Simulation summary

Sr3As2O8 in R-3m, on the lattice of Sr3Nb2O8 | mBJ | m$_e$*: 0.49 mₑ
Ta$_3$Ba$_4$NaO$_{12}$ in #229, [110]–[001] shear strain: +1.5% | PBEsol | m$_e$*: 0.76 mₑ
MoPbO$_4$ in #88, 16 GPa | r2SCAN | m$_e$*: 0.92 mₑ
NbSe2Cl2, sheet | r2SCAN | m$_e$*: 1.37 mₑ
Nb2Sn3S10 in C2/m, +3% shear strain between [010] and [100] | r2SCAN+D3(BJ) | m$_e$*: 0.97 mₑ
tetragonal CaTiO3 in I4/mcm, -2.25% uniaxial strain along [001] | PBEsol (remark: doubtful) | m$_e$*: 0.71 mₑ
Mg$_2$GeO$_4$ in #122 | PBEsol | m$_e$*: 0.35 mₑ
ScPS$_4$ in #2 | rMS-RPBEl | m$_e$*: 1.02 mₑ
TeAsI in C2 | vdW-DF-cx | m$_e$*: 0.35 mₑ
alpha-Ga$_2$O$_3$, (10$\bar{1}$0)-plane biaxial strain: -1.2% | HSE06 | m$_e$*: 0.26 mₑ [measured: Ga2O3 (alpha (corundum, rhombohedral), R-3c): electron mass = 0.316 m_e (film, along c, infrared ellipsometry)]
MgPb$_4$S$_5$ in #79 | HSE06 | m$_e$*: 0.25 mₑ
cristobalite-type GeO$_2$ in #92, -0.8% uniaxial deformation along [110] | LDA | m$_e$*: 0.43 mₑ
CdNaI$_3$ in #148, (0001)-plane biaxial strain: -2% | HSE06 | m$_e$*: 0.28 mₑ
AlInZn$_4$O$_7$ in #194, -1.6% uniaxial deformation along [1$\bar{1}$00] | PBEsol | m$_e$*: 0.23 mₑ
Al$_3$In$_2$AsSb$_4$ in #8 | r2SCAN | m$_e$*: 0.08 mₑ
AlGaPAs in #156, ε$_{biax}$ = +3% in the (0001) plane, all other strains zero | HSE06 | m$_e$*: 0.12 mₑ
PbTlI$_3$ in #63 | PBEsol | m$_e$*: 0.32 mₑ
cubic CaSiO$_3$ perovskite in #221 | r2SCAN | m$_e$*: 0.38 mₑ
Ag$_2$Tl$_2$SeS in #46 | PBEsol (remark: doubtful: the gap is so narrow that the bands may be inverted) | m$_e$*: 0.13 mₑ
Ag$_3$CoC$_6$N$_6$ in #162 | MS1 | m$_e$*: 1.32 mₑ
C$_2$H$_2$N$_2$O in #62 | HSE06+D3(BJ) (remark: doubtful) | m$_e$*: 4.16 mₑ
VNa$_2$CsSe$_4$ in #121 | LDA | m$_e$*: 0.86 mₑ
face-centered cubic Xe | r2SCAN+D3(BJ) | m$_e$*: 0.40 mₑ
Cu$_2$K$_4$AsSb in #38, -1% uniaxial deformation along [100] | PBEsol | m$_e$*: 0.36 mₑ
SnGa$_2$I$_6$ in #146 | r2SCAN+D3(BJ) (remark: doubtful) | m$_e$*: 0.87 mₑ
Be$_2$Cd$_3$SSe$_4$ in #160 | r2SCAN | m$_e$*: 0.17 mₑ
SrNa$_2$Se$_2$ in #164, (11$\bar{2}$0)-plane biaxial strain: -2% | mTASK (remark: doubtful) | m$_e$*: 0.67 mₑ
C9H3Br2NO2S in C2/c | HSE12 | m$_e$*: 5.78 mₑ
PbTiGe2O7 in C2, on the lattice of CaTiGe2O7 | BEEF-vdW (remark: doubtful) | m$_e$*: 3.67 mₑ
ZnPb$_2$S$_2$Se in #36, cell parameters taken from Cd$_2$ZnS$_2$Se | r2SCAN (remark: doubtful) | m$_e$*: 0.30 mₑ
Zr3TiO8 in P-43m, at 2.5 GPa | HSE06 (remark: doubtful) | m$_e$*: 2.47 mₑ
NaRhS2 in R3m | HSE06 | m$_e$*: 0.36 mₑ